Calculations on GaAlO3 (space group Pna21) with HSE06 yield a calculated least direct gap of 5.36 eV. In the lab, GaAlO3 (alloy, R-3c) shows a band gap of 6.45 eV (film, XPS energy-loss onset).